Simulation summary

* RuPdSrGe2 (I-4m2): r2SCAN+rVV10 formation energy -0.66 eV per atom
* ZrSnS2Se2 (P-3m1): rVV10 formation energy -0.91 eV per atom
* ordered Mg0.25Hg0.75S (P-4m2): r²SCAN formation energy -0.58 eV per atom
* In2Tl3Cl2Br3 (Cm): r2SCAN+rVV10 formation energy -1.01 eV per atom
* CoAsTe (Pmn21): DFT-LDA (remark: doubtful: it includes the strain energy of another functional's geometry) formation energy -0.28 eV per atom
* In4BAs5 (Imm2): r2SCAN+SOC (remark: doubtful: it includes the strain energy of another functional's geometry) formation energy -0.19 eV per atom
* FrAgCu2TeSe (C2/m), 2 + 2 superlattice: PET-MAD-S 1.6+D3(BJ) (machine-learned potential) (remark: doubtful: it relaxed to a cell whose proportions differ from the given one's by over 8%) formation energy -0.31 eV per atom
* SnPtS2Se (C2/m): r2SCAN+rVV10 formation energy -0.45 eV per atom
* Rb4OBrI (I4mm): SevenNet-0 (machine-learned potential) formation energy -1.43 eV per atom
* CuRhMg4 (P4/mmm): DFT-LDA formation energy -0.22 eV per atom
* monoclinic zirconia: BEEF-vdW formation energy -3.49 eV per atom [lab value: formation enthalpy -263.1 kcal/mol (monoclinic, 298 K)]
* Ca3Zn2Ga (P4/mmm): PET-OMAD-S (machine-learned potential) formation energy -0.31 eV per atom
* AgGaTe2 (I-42d): HSE formation energy -0.40 eV per atom [lab value: formation enthalpy -140.2 kJ/mol]
* Bi2Pt2LaBa (P-3m1): optPBE-vdW formation energy -0.90 eV per atom
* In6AsP2Sb3 (C2/m): PBEsol+D3(BJ) (remark: doubtful: it includes the strain energy of another functional's geometry) formation energy 0.00 eV per atom
* GePb3C3Sn (R3m): PET-OMAD-S (machine-learned potential) formation energy 1.11 eV per atom
* ordered In0.8Al0.2As0.6Sb0.4 (Cm): HSE (remark: doubtful: it includes the strain energy of another functional's geometry) formation energy -0.32 eV per atom
* chalcopyrite copper aluminum disulfide: r2SCAN+SOC formation energy -0.99 eV per atom
* Cd4Mo (Im-3m): WC formation energy 0.74 eV per atom
* GaIn2Sb3 (I-4m2): PET-OMat-S (machine-learned potential) formation energy -0.11 eV per atom
* rock-salt scandium phosphide: DFT-LDA formation energy -1.60 eV per atom [lab value: formation enthalpy -343 kJ/mol (298 K, Knudsen effusion at 1767-2209 K)]
* PbSnK4Se2Te2 (Pm): rev-vdW-DF2 (remark: doubtful: it includes the strain energy of another functional's geometry) formation energy -0.83 eV per atom
* NiZrSb (P63mc): DFT-LDA formation energy -0.67 eV per atom
* SnRhZr6 (Pm-3): PET-OMat-S (machine-learned potential) formation energy -0.35 eV per atom